| formula | space group | system | theory | remark | result | measured |
|---|---|---|---|---|---|---|
| Fe₅Ni₃ | C222 | -1% biaxial strain parallel to (001) | PBEsol | - | longest Ni–X distance (X = first-shell neighbor) 2.527 Å; out-of-plane strain normal to (001) 0.770 % | - |
| K₂Sn₂Se₅ | C2/c | pressurized to 4.5 GPa | LDA | - | atomic volume 24.8 Å^3/atom | - |
| cubic InN | - | under biaxial strain of -3% in the (001) plane, other dimensions fixed | PBEsol | - | lowest Γ-point phonon frequency excluding acoustic modes (imaginary reported as negative) 495.6 1/cm | - |
| MoTiTe₄ | P-3m1 | - | optB88-vdW | - | density of states within about 0.2 eV of the Fermi energy 0.507 states/eV per atom | - |
| Y₂Bi₂SbCl | P3m1 | - | LDA | - | density of states within about 0.4 eV of the Fermi energy 0.716 states/eV per atom | - |
| ZnZrH6 | R-3m | at 20 GPa | PBEsol | - | unit-cell parameter a 3.205 Å; unit-cell edge length c 15.60 Å; density 5.840 g/cm3; average nearest-neighbor distance 1.817 Å | - |
| Tl2Ge2Cl3Br3 | P-4m2 | - | SevenNet-l3i5 (machine-learned potential) | - | E_f -0.83 eV/atom | - |
| ordered Sn₀.₇₅Ge₀.₂₅O₂ | C2/m | -0.8% uniaxial strain parallel to [010] | PBEsol | - | electron band mass 0.19 mₑ | - |
| CrTiZrN₃ | Imm2 | - | SevenNet-0 (machine-learned potential) | without LO-TO splitting | highest optical phonon frequency at Γ 495 1/cm | - |
| Pb4Sb2S5Te2 | R-3m | -1.6% uniaxial strain along [1-100] | vdW-DF-cx | - | calculated lowest direct band-gap energy E_dir 0.263 eV | - |
| Zr₃Si₃N₈ | R3 | lattice fixed to that of Ge₃Si₃N₈ | PBE+rVV10L | - | calculated bandgap energy 1.75 eV | - |
| MgGeNSb | P3m1 | - | PBEsol | - | E_f -0.16 eV/atom | - |
| ordered MoS₁.₇₅Se₀.₂₅ | P3m1 | pressurized to 2 GPa | HSE06@PBE | - | calculated bandgap energy 0.96 eV | - |
| InAuPdBi | F-43m | - | LDA | - | density of states within about 0.2 eV of the Fermi energy 0.799 states/eV per atom; mean Fermi speed 5.228 10⁵ m/s | - |
| TaW2N3 | Amm2 | - | MACE-MPA-0 (machine-learned potential) | - | Hill-averaged shear modulus G_H 167.5 GPa; aggregate Young's modulus Y (VRH) 448.5 GPa | - |
| ordered Cd₂P₃I₀.₅Cl₀.₅ | C2 | +0.8% biaxial strain parallel to (010) | r2SCAN | - | atomic volume 23.7 Å^3/atom | - |
| NaC₁₂ | - | two-dimensional (2D) nanosheet | PBEsol | - | average nearest-neighbor distance 1.583 Å; separation of the outermost nuclei along the surface normal 6.442 Å; unit-cell parameter a 4.265 Å; ⟨d_NN⟩ (Na site, 30-fold coordination) 3.980 Å | - |
| AgAl3 | P4/mmm | - | r2SCAN | - | density of states within about 0.2 eV of the Fermi energy 0.331 states/eV per atom | - |
| ordered InP₀.₅As₀.₂₅Sb₀.₂₅ | R3m | +0.8% biaxial strain parallel to (0001) | PBE+D3 | - | atomic volume 29.6 Å^3/atom | - |
| Pt4TiSi3 | Pm | - | PBEsol | - | atomic volume 15.4 Å^3/atom | - |
| TaAs | I4₁md | under biaxial strain of +1% in the (001) plane, other dimensions fixed | PBEsol | - | average nearest-neighbor distance 2.612 Å; minimum first-shell coordination distance d_min of As 2.612 Å; longest As–X distance (X = first-shell neighbor) 2.628 Å | - |
| ordered Mg₀.₅Zn₀.₅O | P3m1 | under biaxial strain of +2% in the (10-10) plane, other dimensions fixed | PBE | without LO-TO splitting | highest optical phonon frequency at Γ 493 1/cm | - |
| ZrSi₂ | Fddd | -1.5% biaxial strain parallel to (001) | PET-OMAD-S (machine-learned potential) | - | energy relative to the unstrained structure 5.926 meV per atom; mean in-plane normal stress in the tension-positive convention -4.007 GPa | - |
| layered hexagonal ScN | - | - | PBE | - | K_0 161 GPa | ScN (Fm-3m): bulk modulus 221 GPa (powder, synchrotron XRD in a diamond anvil cell to 53.9 GPa) |